cubic strontium titanium oxide, +1% isotropic strain within the (001) plane by GW (G₀W₀@PBE) => calculated VBM–CBM gap 3.11 eV [expt.: unstrained SrTiO3 (Pm-3m): band gap 3.2 eV (powder, photoelectrochemical photocurrent spectrum)]
CuAu-ordered GaSb$_{0.5}$As$_{0.5}$ [P$\bar{4}$m2, #115], +0.8% isotropic strain within the (110) plane by LDA => E(ε) − E(0) 0.939 meV/atom, average of the two in-plane principal stresses (tension taken as positive) 0.762 GPa
ordered In$_{0.5}$Ga$_{0.5}$S, 2D form, biaxially strained in plane by -3% by r2SCAN (remark: doubtful) => CBM depth below vacuum 4.19 eV
TlCuTiN$_{2}$ [P$\bar{4}$m2, #115] by PET-MAD-S 1.6 (machine-learned potential) => C$_{44}$ 11.81 GPa
B1 lithium chloride by PBE (remark: without LO-TO splitting) => top zone-centre optical mode 169 cm-1 [expt.: LiCl (Fm-3m): highest zone-centre phonon 201 cm⁻¹ (film, far-infrared transmission)]
ordered W$_{0.5}$Mo$_{0.5}$B$_{2}$ [R$\bar{3}$m, #166] by PW91 => near-Fermi-level density of states (DOS, window half-width ≈ 0.4 eV) 0.284 states/eV per atom
GeSi3 [P-4m2], +2% biaxial strain in the (100) plane by PBEsol => lowest ω$_{opt}$(Γ) (< 0 if imaginary) 121.8 cm-1
cubic argentous oxide by LDA => cell volume per atom 16.8 Å³/atom [expt.: volume 17.98 Å³/atom (diffraction)]